DFT results

| Compound | Space group | Theory | Result | observed |
|---|---|---|---|---|
| scheelite-type hafnium germanate | - | vdW-DF-cx | second-order elastic constant C33 346 GPa; second-order elastic constant C44 81.5 GPa; second-order elastic constant C66 100 GPa | - |
| monoclinic gallium(II) telluride | - | SCAN | mean atomic volume 31.5 Å3/atom | volume 29.94 Å³/atom (diffraction) |
| orthorhombic silver(I) chromate | - | B3LYP | heat of formation -1.11 eV/atom | formation enthalpy -1.05 eV/atom (298 K) |
| α-calcium tetraborate | - | vdW-DF3-opt2 | unit-cell parameter a 7.780 Å; b-axis lattice constant 9.887 Å; c-axis lattice parameter 14.406 Å; ∠(a, c) 121.67 deg | - |
| orthorhombic Au3Tm | Pmmn, No. 59 | vdW-DF2 | unit-cell parameter a 5.131 Å; b-axis lattice constant 6.589 Å; c-axis lattice parameter 5.247 Å | a = 5.068, b = 6.03, c = 4.93 Å (diffraction, on the paper's own axes) |
| spinel Mn ferrite | Fd-3m, No. 227 | BEEF-vdW | mean atomic volume 11.1 Å3/atom | volume 10.96 Å³/atom (diffraction) |
| CsCl-type cesium iodide | Pm-3m, No. 221 | HSEsol | theoretical E_gap 4.80 eV | band gap 6.1 eV (CsCl type) |
| triclinic Na2Be4B4O11 | P1, No. 1 | r2SCAN0 | unit-cell parameter a 8.782 Å; b-axis lattice constant 12.677 Å; c-axis lattice parameter 15.138 Å; angle between the b and c axes 90.00 deg; ∠(a, c) 89.98 deg; γ 69.65 deg | - |